Simulation summary

NbMo (R-3m)
functional: PET-OMat-S (machine-learned potential)
energy relative to the Cmm2 structure: 316.7 meV/atom

AlInSc2N4 (No. 47), at 15 gigapascals
functional: DFT-LDA
hole mass (harmonic mean over directions): 0.443 m_e

NiFe3B2 (No. 42), uniaxial strain ∥ [001]: -1%
functional: DFT (PBEsol)
lattice constant a: 4.182 Å
lattice constant b: 7.053 Å
lattice constant c: 7.022 Å
density: 7.949 g/cm³
mean distance to the nearest neighbour: 2.118 Å
shortest distance from Fe to its first shell of neighbours: 2.130 Å

NaZnO4 (P2/m)
functional: SevenNet-l3i5 (machine-learned potential)
energy of formation: -0.75 eV/atom

SnGaMn6 (No. 187), ferromagnetic
functional: DFT (PBEsol)
volume: 12.4 Å³/atom

TiW3 (C2/m)
functional: DFT (PBEsol)
volume: 15.6 Å³/atom

WTaSe2Te2 (No. 156), (0001) biaxial strain, ε_∥ = +1.5%, ε_⊥ = 0
functional: PBE+D3(BJ)
remark: doubtful
density of states within about 0.4 eV of the Fermi level: 0.442 states/eV per atom

potassium lutetium sulfide (KLuS2) (No. 166), (10-10) biaxial strain, ε = -1.5%
functional: DFT (r2SCAN)
remark: without LO-TO splitting
top optical phonon: 292 cm-1
lab value: unstrained KLuS2 (R-3m): highest zone-centre phonon = 287 cm⁻¹ (single crystal, 300 K, Raman)

Cu3Au-type InPt3
functional: DFT (PBE)
lowest optical phonon at the zone centre (negative if imaginary): 94.04 cm⁻¹

FeCSe3 (No. 167)
functional: DFT (PBEsol)
net moment: 0.30 μB/atom

rocksalt lithium bromide, at 1.5 gigapascals
functional: PET-MAD-S 1.6 (machine-learned potential)
volume: 19.5 Å³/atom
lab value: LiBr (Fm-3m) at ambient pressure: volume = 20.81 Å³/atom (diffraction)

rocksalt sodium chloride
functional: DFT (PBEsol)
lattice constant a: 5.604 Å
density: 2.206 g/cm³
mean distance to the nearest neighbour: 2.802 Å
lab value: a = 5.64 Å (298 K), density = 2.17 g/cm³ (halite, from specific gravity)

Sn2HgPb2Te5 (No. 99), at 1 gigapascals
functional: DFT (r2SCAN)
density of states within about 0.2 eV of the Fermi level: 0.265 states/eV per atom

FeAlP2S6, 2D sheet, uniaxial strain ε_xx = +1.2%, x ∥ shortest lattice vector
functional: DFT (PBEsol)
largest spin moment on one atom: 2.670 μB
energy relative to the unstrained cell: 0.876 meV/atom
uniaxial stress, positive in tension: 0.875 N/m

magnesium orthostannate (Mg2SnO4) (No. 55)
functional: MACE-MPA-0 (machine-learned potential)
energy of formation: -2.39 eV/atom

Ni2PdPtGe4 (No. 6), uniaxial strain ∥ [010]: -1.5%
functional: PET-OMat-S (machine-learned potential)
energy relative to the unstrained cell: 0.710 meV/atom
uniaxial stress, positive in tension: -0.955 GPa

ZrHfBa2O6 (No. 123)
functional: HSE06@PBE
computed smallest direct gap: 5.388 eV

zinc sulfide (ZnS) (No. 194), in the unit cell of NiS
functional: HSE03
computed smallest direct gap: 3.712 eV
lab value: unstrained ZnS (β, F-43m): band gap = 3.54 eV (300 K)

TaTiN2 (P-6)
functional: SevenNet-0 (machine-learned potential)
volume: 11.0 Å³/atom

WHfO5 (No. 31), uniaxial strain ∥ [100]: -0.5%
functional: DFT (PBEsol)
energy relative to the unstrained cell: 0.322 meV/atom
uniaxial stress, positive in tension: -1.285 GPa

SnGeSe2 (No. 31)
functional: GLLB-SC
hole mass (harmonic mean over directions): 0.255 m_e

AlRu2Nb (No. 123), uniaxial strain ∥ [100]: +2.4%
functional: MACE-MPA-0 (machine-learned potential)
volume: 15.1 Å³/atom
lab value: unstrained AlRu2Nb (Fm-3m): volume = 14.43 Å³/atom (diffraction)

PtHfSi (No. 216)
functional: DFT-LDA
elastic constant C44: 89.46 GPa

TiCrN2 (No. 123), in the unit cell of CrZrN2
functional: DFT (PBE)
mean distance to the nearest neighbour: 2.203 Å
mean distance from the Ti site to its 6 nearest neighbours: 2.217 Å